Computed values

When Ru2Co2CuAl5 (space group P4/mmm) is calculated with PBEsol, the lattice constant a is 2.956 Å, the lattice constant c is 14.21 Å, the density is 6.933 g/cm³, the mean distance to the nearest neighbour is 2.508 Å and the shortest distance between two atoms is 2.494 Å.

When a substitutional bismuth impurity at the niobium site in PbNbF6 (space group Fm-3m) (1 in every 4 substituted) is calculated with r2SCAN, the lattice constant a is 8.864 Å and the mean distance from the doped site to its 6 nearest neighbours is 2.266 Å.

Measurements on Gd3S4 (I-43d) find a = 8.37 Å (polycrystal, 295 K, powder X-ray diffraction). We ran PBEsol on Gd3S4 (space group I-43d) and found that its lattice constant a is 8.286 Å.

When a substitutional arsenic impurity at the selenium site (site 1 of 4) in Sc2GeSe4 (space group R3m) (1 in every 16 substituted) is calculated with r2SCAN+rVV10, the lattice constant a is 3.814 Å, the lattice constant c is 39.74 Å, the mean distance from the doped site to its 3 nearest neighbours is 2.516 Å and the change in volume per atom is -2.164 %.

When BaZnAl3 (space group I4mm) is calculated with r2SCAN, the lattice constant a is 4.449 Å and the lattice constant c is 11.48 Å.

When Ti3RhPt2 (space group P4/mmm) is calculated with r2SCAN, the lattice constant a is 2.843 Å, the lattice constant c is 11.21 Å, the density is 11.67 g/cm³, the mean distance to the nearest neighbour is 2.728 Å and the shortest distance between two atoms is 2.679 Å.

We ran r2SCAN on Sc4BiS2 (space group P21/m) and found that its lattice constant a is 3.847 Å, its lattice constant b is 12.44 Å and its lattice constant c is 6.395 Å.

When a substitutional strontium impurity at the calcium site in double perovskite Ca2CoTeO6 (1 in every 8 substituted) is calculated with r2SCAN, the lattice constant a is 5.464 Å, the lattice constant b is 5.604 Å, the lattice constant c is 9.458 Å, the mean distance from the doped site to its 8 nearest neighbours is 2.591 Å and the change in volume per atom is 1.056 %.

When a substitutional copper impurity at the silicon site in A15 Mo3Si (space group Pm-3n) (1 in every 8 substituted) is calculated with r2SCAN, the lattice constant a is 4.884 Å, the mean distance from the doped site to its 12 nearest neighbours is 2.732 Å and the change in volume per atom is -0.066 %.

When a substitutional zirconium impurity at the niobium site in Nb4O5 (space group P42/nmc) (1 in every 16 substituted) is calculated with r2SCAN, the lattice constant a is 6.672 Å, the lattice constant c is 4.856 Å, the mean distance from the doped site to its 5 nearest neighbours is 2.120 Å and the change in volume per atom is 1.258 %.

We ran PBEsol on PdIn4 (space group P4/nbm) and found that its lattice constant a is 6.280 Å, its lattice constant c is 5.797 Å, its density is 8.216 g/cm³, its mean distance to the nearest neighbour is 2.761 Å and its shortest distance between two atoms is 2.761 Å.

Experiment gives Sr3Ga2As4 (C2/c) a density of 4.847 g/cm³ (single crystal, 200 K, calculated from X-ray cell). When Sr3Ga2As4 (space group C2/m) is calculated with r2SCAN, the lattice constant a is 14.25 Å, the lattice constant b is 4.249 Å, the lattice constant c is 10.22 Å, the density is 4.722 g/cm³, the mean distance to the nearest neighbour is 2.650 Å and the β of the conventional cell is 127.1 °.

When La substituting for Y in YAlGe (space group I4/mmm) (1 in 10) is calculated with r2SCAN, the lattice constant a is 4.138 Å, the lattice constant c is 14.45 Å, the mean distance from the doped site to its 9 nearest neighbours is 3.080 Å and the change in volume per atom is 1.589 %.

When Fe7Pt6Pd (space group P4/mmm) is calculated with PBEsol, the lattice constant a is 2.690 Å and the lattice constant c is 25.95 Å.

When Nb2Pt9Au (space group P4/mmm) is calculated with r2SCAN, the lattice constant a is 3.982 Å and the lattice constant c is 11.90 Å.

When a substitutional arsenic impurity at the germanium site (site 1 of 3) in SiGe (space group P-6m2) (1 in every 24 substituted) is calculated with r2SCAN, the lattice constant a is 3.908 Å, the lattice constant c is 19.36 Å, the mean distance from the doped site to its 4 nearest neighbours is 2.468 Å and the change in volume per atom is 0.140 %.

When CaYAuSn (space group F-43m) is calculated with r2SCAN, the lattice constant a is 7.404 Å, the density is 7.277 g/cm³, the mean distance to the nearest neighbour is 3.206 Å and the shortest distance between two atoms is 3.206 Å.

When ScAlTa2O8 (space group P2/m) is calculated with r2SCAN, the lattice constant a is 4.638 Å, the lattice constant b is 3.058 Å and the lattice constant c is 9.363 Å.

We ran r2SCAN on LaZr2NiN4 (space group Cmcm) and found that its lattice constant a is 3.285 Å, its lattice constant b is 11.10 Å and its lattice constant c is 11.15 Å.

When a substitutional carbon impurity at the phosphorus site (8-fold site) in La2Cu2P3 (space group P-1) (1 in every 12 substituted) is calculated with r2SCAN, the lattice constant a is 4.045 Å, the lattice constant b is 7.918 Å, the lattice constant c is 9.303 Å, the mean distance from the doped site to its 2 nearest neighbours is 2.025 Å and the change in volume per atom is -1.556 %.

When a substitutional nickel impurity at the iron site in FeCo4 (space group P-6m2) (16.7% Ni substitution) is calculated with PBEsol, the lattice constant a is 2.460 Å, the lattice constant c is 20.02 Å, the mean distance from the doped site to its 12 nearest neighbours is 2.459 Å and the change in volume per atom is 1.254 %.

We ran HSE06 on MgHg2ZnTe4 (space group R3m) and found that its lattice constant a is 4.556 Å, its lattice constant c is 44.53 Å, its density is 6.230 g/cm³, its mean distance to the nearest neighbour is 2.761 Å and its shortest distance between two atoms is 2.661 Å.

When a substitutional tin impurity at the indium site (site 1 of 3) in PdIn6 (space group P4/mmm) (1 in every 24 substituted) is calculated with r2SCAN, the lattice constant a is 4.504 Å, the lattice constant c is 8.469 Å, the mean distance from the doped site to its 12 nearest neighbours is 3.352 Å and the change in volume per atom is 0.050 %.

When a substitutional bismuth impurity at the tantalum site in pyrochlore Ca2Ta2O7 (1 in every 8 substituted) is calculated with r2SCAN, the lattice constant a is 10.47 Å, the mean distance from the doped site to its 6 nearest neighbours is 2.077 Å and the change in volume per atom is 1.131 %.

We ran r2SCAN on a substitutional antimony impurity at the germanium site in Hf3GeN2 (space group P63/mmc) (16.7% Sb substitution) and found that its lattice constant a is 3.188 Å, its lattice constant c is 19.18 Å, its mean distance from the doped site to its 12 nearest neighbours is 3.044 Å and its change in volume per atom is 1.153 %.

We ran PBEsol on Ti2NbAl3 (space group P-3m1) and found that its lattice constant a is 4.504 Å, its lattice constant c is 5.482 Å, its density is 4.648 g/cm³, its mean distance to the nearest neighbour is 2.664 Å and its shortest distance between two atoms is 2.626 Å.

We ran r2SCAN on a substitutional cadmium impurity at the aluminum site in CaZn4Al2 (space group I4/mmm) (1 in every 8 substituted) and found that its lattice constant a is 6.807 Å, its lattice constant c is 5.203 Å, its mean distance from the doped site to its 10 nearest neighbours is 2.832 Å and its change in volume per atom is 1.211 %.

We ran r2SCAN+rVV10 on Sb substituting for Se (next to 1 Pt and 2 Ti) in TiPtS2Se2 (space group Pm) (1 in 8) and found that its lattice constant a is 5.964 Å, its lattice constant b is 3.502 Å, its lattice constant c is 5.978 Å, its mean distance from the doped site to its 3 nearest neighbours is 2.857 Å and its change in volume per atom is 1.002 %.

When a substitutional phosphorus impurity at the bismuth site in LaNiBi (space group P63/mmc) (1 in every 12 substituted) is calculated with r2SCAN, the lattice constant a is 4.477 Å, the lattice constant c is 17.04 Å, the mean distance from the doped site to its 3 nearest neighbours is 2.257 Å and the change in volume per atom is -1.684 %.

When TaW3N4 (space group P-6m2) is calculated with r2SCAN, the lattice constant a is 2.874 Å and the lattice constant c is 11.54 Å.

We ran PBEsol on V4Fe4Ir5 (space group I4/m) and found that its lattice constant a is 9.424 Å, its lattice constant c is 3.668 Å, its density is 14.15 g/cm³, its mean distance to the nearest neighbour is 2.432 Å and its shortest distance between two atoms is 2.278 Å.

When PdAu17In9 (space group I4mm) is calculated with r2SCAN, the lattice constant a is 11.08 Å and the lattice constant c is 8.445 Å.